Within GGA-PBEsol, SrCd6Ag4 (P-6m2) is found to have a cell volume per atom of 22 A^3/atom.
TaV2Si6 (C222) was studied in PET-OMAD-S (machine-learned potential), where its cell volume per atom equals 13 A^3/atom.
Within GAM, SrSiBi2O8 (P-3) is found to have a cell volume per atom of 15 A^3/atom.
Within HSE06, Cd5SeS2Te2 (Cm) is found to have a cell volume per atom of 30 A^3/atom.
Zr4PtCu (P4/mmm) was studied in GGA-PBEsol, where its cell volume per atom equals 19 A^3/atom.
Within r²SCAN+D3(BJ), Ta2Te3 (C2/m) is found to have a cell volume per atom of 26 A^3/atom. Experiment gives it a volume of 25.83 Å³/atom (diffraction).
Within rVV10, Eu3Bi2S4F4 (I4/mmm) is found to have a cell volume per atom of 21 A^3/atom.
cubic perovskite BaMoO3 (Pm-3m) was studied in r²SCAN-L, where its cell volume per atom equals 13 A^3/atom.
Within GGA-PBEsol, Y6Ni6Al2Ga (Immm) is found to have a cell volume per atom of 18 A^3/atom.
CaAs2 (P2_1/m) was studied in GGA-PBEsol, where its cell volume per atom equals 22 A^3/atom.
MnFeCo5 (P2/m) was studied in r²SCAN (remark: doubtful), where its cell volume per atom equals 11 A^3/atom.
Within r²SCAN, Y3Rh (Pnma) is found to have a cell volume per atom of 27 A^3/atom.